Calculated properties

Formula	Symmetry	System	Method	Remark	Volume [Å³ per atom]	lab value
ZrSPo	Pnma, #62	+2% uniaxial strain along [100]	LDA	-	26.2	-
thiourea	P21/c, #14	-	PET-MAD-S 1.6+D3(BJ) (machine-learned potential)	-	11.4	volume = 11.88 Å³/atom (diffraction)
GaScIn2N4	I-4m2	-	HSE06	-	11.5	-
Sc6WO12 (scandium tungsten oxide)	R-3, #148	-1.2% biaxial strain in the (0001) plane	PET-OMAD-S+D3(BJ) (machine-learned potential)	-	10.8	unstrained Sc6WO12 (R-3): volume = 11.66 Å³/atom (diffraction)
MgZnSn2O6 (magnesium zinc tin oxide)	R3, #146	-	PBEsol	-	11.3	-
Hg3ZnS2Te2	P3m1, #156	-	PBEsol	-	28.3	-
titanium	Pm-3n, #223	-	SCAN+rVV10	-	17.4	Ti (P63/mmc): volume = 17.64 Å³/atom (diffraction)
Ag-In-Bi compound Ag4InBi	F-43m, #216	-	TM	-	20.2	-
MnFeIr2Co2In2	P-4m2, #115	-	BEEF-vdW	-	14.9	-
Ru2Ge	P-62m	-	r2SCAN	-	14.3	-
Ru-Co-Ni-Al compound Ru2CoNiAl4	P4mm, #99	-	PBEsol	-	12.4	-
AuCu2Sn3	P63/mmc	-	r2SCAN	-	20.0	-
Ba2Pt4GeSb3	P-4m2, #115	+0.8% biaxial strain in the (110) plane	PBEsol	-	23.0	-
orthorhombic ZnGeN2	Pna21	-	CHGNet 0.3.0 (machine-learned potential)	-	11.7	volume = 11.40 Å³/atom (diffraction)
MgSc2Ge2	P4/mbm	-	SevenNet-l3i5 (machine-learned potential)	-	19.5	-
Ba-Cd-In compound BaCdIn	C2/m, #12	-	PBEsol	-	30.7	-
Cu-Au-Sn compound CuAuSn8	C222, #21	-	r2SCAN	-	24.7	-
CuWO3F2	P21/m, #11	-	r2SCAN	-	12.7	-
CrFe2Si3	Cmmm	-	PBEsol	-	13.2	-
Cu2CoGeTe4	I-42m, #121	-	PET-OMat-S (machine-learned potential)	not the ground state	26.7	-
rock-salt tin telluride	-	-1.6% uniaxial strain along [001]	PBEsol	-	30.6	unstrained SnTe (Fm-3m): volume = 31.55 Å³/atom (diffraction)
C12H12N2Te2	P-1, #2	at 4 GPa	HSE06+D3(BJ)	-	9.2	C12H12N2Te2 (P-1) at ambient pressure: volume = 11.63 Å³/atom (93 K, diffraction)
YTaBi2O8 (yttrium tantalum bismuth oxide)	Cmmm, #65	-	SevenNet-0 (machine-learned potential)	-	14.8	-
Ag4CuAuTa2Te8	I-4m2, #119	-	r2SCAN	-	31.7	-